{"compound": "rock-salt lanthanum arsenide", "method": "GGA-PBEsol", "a-axis length [Å]": 6.110, "volumetric mass density [g/cm^3]": 6.227, "nearest-neighbor distance averaged over all atoms [Å]": 3.055, "average distance between As and its 6 nearest neighbours [Å]": 3.055, "lab value": "a = 6.14 Å (rock salt)"}
{"compound": "cubic YPd2Sn", "space_group": "Fm-3m, #225", "method": "GGA-PBEsol", "a-axis length [Å]": 6.693, "volumetric mass density [g/cm^3]": 9.314, "nearest-neighbor distance averaged over all atoms [Å]": 2.898, "lab value": "a = 6.716 Å (polycrystal, powder X-ray diffraction)"}
{"compound": "trigonal In2AlN3", "space_group": "P-3m1, #164", "method": "GGA-PBEsol", "a-axis length [Å]": 3.143, "c-axis length [Å]": 7.782, "volumetric mass density [g/cm^3]": 7.447, "nearest-neighbor distance averaged over all atoms [Å]": 2.199, "minimum distance from N to its nearest neighbors [Å]": 2.122, "maximum distance from N to its first-shell neighbors [Å]": 2.304}
{"compound": "trigonal TiW3Al2C2", "space_group": "P3m1, #156", "method": "GGA-PBEsol", "a-axis length [Å]": 2.988, "c-axis length [Å]": 13.54, "volumetric mass density [g/cm^3]": 10.74, "nearest-neighbor distance averaged over all atoms [Å]": 2.265}
{"compound": "InB3N4", "space_group": "P-43m", "method": "GGA-PBEsol", "a-axis length [Å]": 4.000, "volumetric mass density [g/cm^3]": 5.275, "nearest-neighbor distance averaged over all atoms [Å]": 1.706}
{"compound": "zinc-blende cadmium sulfide", "method": "GGA-PBEsol", "a-axis length [Å]": 5.835, "volumetric mass density [g/cm^3]": 4.831, "nearest-neighbor distance averaged over all atoms [Å]": 2.526, "lab value": "a = 5.825 Å (zincblende, 298 K), density = 4.83 g/cm³ (cubic, 298 K)"}
{"compound": "B1 niobium carbide", "method": "GGA-PBEsol", "a-axis length [Å]": 4.448, "volumetric mass density [g/cm^3]": 7.916, "nearest-neighbor distance averaged over all atoms [Å]": 2.224, "average distance between Nb and its 6 nearest neighbours [Å]": 2.224, "lab value": "a = 4.469 Å, density = 7.82 g/cm³ (face-centred cubic)"}
{"compound": "tetragonal niobium arsenide", "space_group": "I41md, #109", "system": "at 5 GPa", "method": "GGA-PBEsol", "a-axis length [Å]": 3.415, "c-axis length [Å]": 11.46, "volumetric mass density [g/cm^3]": 8.344, "nearest-neighbor distance averaged over all atoms [Å]": 2.581, "minimum distance from As to its nearest neighbors [Å]": 2.581, "maximum distance from As to its first-shell neighbors [Å]": 2.587, "lab value": "NbAs (NbAs type, I41md) at ambient pressure: a = 3.452, c = 11.68 Å; NbAs (tetragonal, I41md) at ambient pressure: density = 7.93 g/cm³"}
{"compound": "rhombohedral ScAu", "space_group": "R-3m, #166", "method": "GGA-PBEsol", "a-axis length [Å]": 4.747, "c-axis length [Å]": 5.812, "volumetric mass density [g/cm^3]": 10.62, "nearest-neighbor distance averaged over all atoms [Å]": 2.906, "average distance between Au and its 8 nearest neighbours [Å]": 2.907}
{"compound": "LiF", "space_group": "Fm-3m", "system": "at 1.5 GPa", "method": "GGA-PBEsol", "a-axis length [Å]": 3.988, "volumetric mass density [g/cm^3]": 2.716, "nearest-neighbor distance averaged over all atoms [Å]": 1.994, "minimum distance from F to its nearest neighbors [Å]": 1.994, "maximum distance from F to its first-shell neighbors [Å]": 1.994, "volumetric strain [%]": -1.899, "lab value": "LiF (Fm-3m) at ambient pressure: density = 2.6 g/cm³ (single crystal, 293 K); LiF (NaCl type, Fm-3m) at ambient pressure: a = 4 Å (derived from density with Avogadro number 6.2e23, from measured density)"}
{"compound": "Na2Te", "space_group": "Fm-3m", "system": "at 4.5 GPa", "method": "GGA-PBEsol", "a-axis length [Å]": 6.870, "volumetric mass density [g/cm^3]": 3.555, "nearest-neighbor distance averaged over all atoms [Å]": 2.975, "minimum distance from Na to its nearest neighbors [Å]": 2.975, "maximum distance from Na to its first-shell neighbors [Å]": 2.975, "volumetric strain [%]": -14.46, "lab value": "Na2Te (Fm-3m) at ambient pressure: density = 2.9 g/cm³; Na2Te (fluorite, Fm-3m) at ambient pressure: a = 7.31 Å (X-ray diffraction)"}
{"compound": "trigonal magnesium germanium nitride", "space_group": "P3m1, #156", "system": "-0.75% equibiaxial strain in (0001)", "method": "GGA-PBEsol", "a-axis length [Å]": 3.185, "c-axis length [Å]": 5.394, "volumetric mass density [g/cm^3]": 4.379, "nearest-neighbor distance averaged over all atoms [Å]": 1.871, "minimum distance from Mg to its nearest neighbors [Å]": 1.980, "maximum distance from Mg to its first-shell neighbors [Å]": 2.150, "lab value": "unstrained MgGeN2 (Pna21): density = 4.41 g/cm³ (X-ray density, X-ray powder diffraction)"}
{"compound": "O3-NaScO2", "system": "at 8 GPa", "method": "GGA-PBEsol", "a-axis length [Å]": 3.091, "c-axis length [Å]": 15.69, "volumetric mass density [g/cm^3]": 3.836, "nearest-neighbor distance averaged over all atoms [Å]": 2.156, "minimum distance from Na to its nearest neighbors [Å]": 2.343, "maximum distance from Na to its first-shell neighbors [Å]": 2.343, "lab value": "NaScO2 (R-3m) at ambient pressure: a = 3.166, c = 16.27 Å (diffraction)"}
{"compound": "HfSiC2", "space_group": "R3m", "system": "+1% biaxial strain in the (0001) plane", "method": "GGA-PBEsol", "a-axis length [Å]": 3.321, "c-axis length [Å]": 16.63, "volumetric mass density [g/cm^3]": 7.233, "nearest-neighbor distance averaged over all atoms [Å]": 1.970, "minimum distance from Si to its nearest neighbors [Å]": 1.887, "maximum distance from Si to its first-shell neighbors [Å]": 2.001}
{"compound": "antifluorite Li2Se", "space_group": "Fm-3m", "method": "GGA-PBEsol", "a-axis length [Å]": 5.978, "volumetric mass density [g/cm^3]": 2.888, "nearest-neighbor distance averaged over all atoms [Å]": 2.588, "average distance between Li and its 4 nearest neighbours [Å]": 2.588, "lab value": "a = 6.01 Å (cF12), density = 2.83 g/cm³ (fluorite, X-ray)"}
{"compound": "monoclinic BaMg2As2", "space_group": "C2/m, #12", "method": "GGA-PBEsol", "a-axis length [Å]": 7.728, "b-axis length [Å]": 4.467, "c-axis length [Å]": 7.654, "volumetric mass density [g/cm^3]": 4.220, "nearest-neighbor distance averaged over all atoms [Å]": 2.822, "average distance between As and its 4 nearest neighbours [Å]": 2.704}
{"compound": "c-boron arsenide", "system": "at 10 GPa", "method": "GGA-PBEsol", "a-axis length [Å]": 4.682, "volumetric mass density [g/cm^3]": 5.548, "nearest-neighbor distance averaged over all atoms [Å]": 2.027, "minimum distance from As to its nearest neighbors [Å]": 2.027, "maximum distance from As to its first-shell neighbors [Å]": 2.027, "volumetric strain [%]": -6.051, "lab value": "BAs (F-43m) at ambient pressure: density = 5.22 g/cm³; BAs (cubic, F-43m) at ambient pressure: a = 4.777 Å (298 K)"}
{"compound": "rhombohedral antimony", "system": "at 0.5 GPa", "method": "GGA-PBEsol", "a-axis length [Å]": 4.314, "c-axis length [Å]": 10.97, "volumetric mass density [g/cm^3]": 6.862, "nearest-neighbor distance averaged over all atoms [Å]": 2.930, "minimum distance from Sb to its nearest neighbors [Å]": 2.930, "maximum distance from Sb to its first-shell neighbors [Å]": 3.267, "lab value": "Sb (R-3m) at ambient pressure: density = 6.69 g/cm³ (300 K); Sb (rhombohedral, R-3m) at ambient pressure: a = 4.31, c = 11.25 Å"}
{"compound": "rhombohedral aluminum carbide", "system": "at 16 GPa", "method": "GGA-PBEsol", "a-axis length [Å]": 3.249, "c-axis length [Å]": 24.27, "volumetric mass density [g/cm^3]": 3.232, "nearest-neighbor distance averaged over all atoms [Å]": 1.913, "minimum distance from Al to its nearest neighbors [Å]": 1.870, "maximum distance from Al to its first-shell neighbors [Å]": 2.108, "lab value": "Al4C3 (R-3m) at ambient pressure: a = 3.33, c = 24.89 Å (X-ray diffraction); Al4C3 (hexagonal, R-3m) at ambient pressure: density = 2.95 g/cm³ (298 K)"}
{"compound": "rhombohedral carbon", "space_group": "R-3m, #166", "method": "rev-vdW-DF2", "a-axis length [Å]": 2.465, "c-axis length [Å]": 20.43, "volumetric mass density [g/cm^3]": 2.226, "nearest-neighbor distance averaged over all atoms [Å]": 1.423, "minimum distance from C to its nearest neighbors [Å]": 1.423, "maximum distance from C to its first-shell neighbors [Å]": 1.423, "lab value": "C (hexagonal diamond, P63/mmc): density = 3.51 g/cm³ (theoretical density)"}
{"compound": "WMo3", "space_group": "P4/mmm", "method": "GGA-PBEsol", "a-axis length [Å]": 3.137, "c-axis length [Å]": 6.274, "volumetric mass density [g/cm^3]": 12.69, "nearest-neighbor distance averaged over all atoms [Å]": 2.715}
{"compound": "L10 PdZn", "space_group": "P4/mmm", "method": "GGA-PBEsol", "a-axis length [Å]": 2.865, "c-axis length [Å]": 3.339, "volumetric mass density [g/cm^3]": 10.41, "nearest-neighbor distance averaged over all atoms [Å]": 2.625, "lab value": "a = 2.899, c = 3.346 Å (diffraction)"}
{"compound": "alpha-bismuth", "method": "GGA-PBEsol", "a-axis length [Å]": 4.528, "c-axis length [Å]": 11.63, "volumetric mass density [g/cm^3]": 10.09, "nearest-neighbor distance averaged over all atoms [Å]": 3.080, "shortest Bi nearest-neighbor distance [Å]": 3.080, "lab value": "a = 4.546, c = 11.862 Å (α, 298 K, hexagonal cell, average of several determinations), density = 9.79 g/cm³ (trigonal, single crystal, 295 K)"}
{"compound": "hexagonal zinc sulfide", "system": "+2.25% equibiaxial strain in (0001)", "method": "GGA-PBEsol", "a-axis length [Å]": 3.863, "c-axis length [Å]": 6.117, "volumetric mass density [g/cm^3]": 4.093, "nearest-neighbor distance averaged over all atoms [Å]": 2.329, "minimum distance from Zn to its nearest neighbors [Å]": 2.329, "maximum distance from Zn to its first-shell neighbors [Å]": 2.347, "lab value": "unstrained ZnS (wurtzite 2H, P63mc): density = 4.09 g/cm³ (X-ray density); unstrained ZnS (wurtzite, P63mc): a = 3.819, c = 6.247 Å"}
{"compound": "rock-salt CaO", "space_group": "Fm-3m", "method": "GGA-PBEsol", "a-axis length [Å]": 4.768, "volumetric mass density [g/cm^3]": 3.436, "nearest-neighbor distance averaged over all atoms [Å]": 2.384, "minimum distance from Ca to its nearest neighbors [Å]": 2.384, "maximum distance from Ca to its first-shell neighbors [Å]": 2.384, "lab value": "a = 4.8 Å (sodium chloride structure, 298 K), density = 3.34 g/cm³ (cubic, 298 K)"}
{"compound": "PtTe", "space_group": "P42/mmc", "method": "GGA-PBEsol", "a-axis length [Å]": 3.933, "nearest-neighbor distance averaged over all atoms [Å]": 2.592, "average distance between Te and its 4 nearest neighbours [Å]": 2.592}
{"compound": "hexagonal sodium", "space_group": "P63/mmc, #194", "method": "GGA-PBEsol", "a-axis length [Å]": 3.685, "c-axis length [Å]": 6.191, "volumetric mass density [g/cm^3]": 1.049, "nearest-neighbor distance averaged over all atoms [Å]": 3.685, "lab value": "a = 3.767, c = 6.154 Å (hcp A3, below 51 K), density = 1.009 g/cm³ (hcp, 5 K, X-ray)"}
{"compound": "rock-salt sodium fluoride", "system": "at 1.5 GPa", "method": "GGA-PBEsol", "a-axis length [Å]": 4.585, "volumetric mass density [g/cm^3]": 2.894, "nearest-neighbor distance averaged over all atoms [Å]": 2.292, "minimum distance from Na to its nearest neighbors [Å]": 2.292, "maximum distance from Na to its first-shell neighbors [Å]": 2.292, "volumetric strain [%]": -2.785, "lab value": "NaF (fcc, Fm-3m) at ambient pressure: a = 4.58 Å (0 K, extrapolated from room temperature to static limit, zero-point motion removed); NaF (villiaumite, Fm-3m) at ambient pressure: density = 2.8021 g/cm³ (X-ray)"}
{"compound": "B1 lanthanum monotelluride", "system": "at 3 GPa", "method": "GGA-PBEsol", "a-axis length [Å]": 6.298, "volumetric mass density [g/cm^3]": 7.086, "nearest-neighbor distance averaged over all atoms [Å]": 3.149, "minimum distance from Te to its nearest neighbors [Å]": 3.149, "maximum distance from Te to its first-shell neighbors [Å]": 3.149, "volumetric strain [%]": -4.295, "lab value": "LaTe (cubic, Fm-3m) at ambient pressure: density = 6.68 g/cm³ (theoretical density); LaTe (rock-salt, Fm-3m) at ambient pressure: a = 6.41 Å"}
{"compound": "marcasite-type ruthenium diarsenide", "system": "at 4 GPa", "method": "GGA-PBEsol", "a-axis length [Å]": 5.404, "b-axis length [Å]": 6.137, "c-axis length [Å]": 2.939, "volumetric mass density [g/cm^3]": 8.548, "nearest-neighbor distance averaged over all atoms [Å]": 2.419, "minimum distance from As to its nearest neighbors [Å]": 2.419, "lab value": "RuAs2 (Pnnm): a = 5.428, b = 6.183, c = 2.969 Å (diffraction, on the paper's own axes); RuAs2 (marcasite, Pnnm) at ambient pressure: density = 8.25 g/cm³ (from X-ray cell)"}
{"compound": "PtS", "space_group": "P42/mmc", "system": "at 12 GPa", "method": "GGA-PBEsol", "a-axis length [Å]": 3.337, "c-axis length [Å]": 6.092, "volumetric mass density [g/cm^3]": 11.12, "nearest-neighbor distance averaged over all atoms [Å]": 2.259, "minimum distance from Pt to its nearest neighbors [Å]": 2.259, "maximum distance from Pt to its first-shell neighbors [Å]": 2.259, "lab value": "PtS (P42/mmc) at ambient pressure: density = 10.04 g/cm³ (298 K); PtS (cooperite, P42/mmc) at ambient pressure: a = 3.47, c = 6.12 Å"}
{"compound": "beta-PbO2", "space_group": "P42/mnm", "method": "r²SCAN", "a-axis length [Å]": 4.993, "c-axis length [Å]": 3.413, "volumetric mass density [g/cm^3]": 9.336, "nearest-neighbor distance averaged over all atoms [Å]": 2.170, "average distance between Pb and its 6 nearest neighbours [Å]": 2.178, "lab value": "a = 4.94, c = 3.36 Å (rutile type), density = 9.3 g/cm³ (specific gravity)"}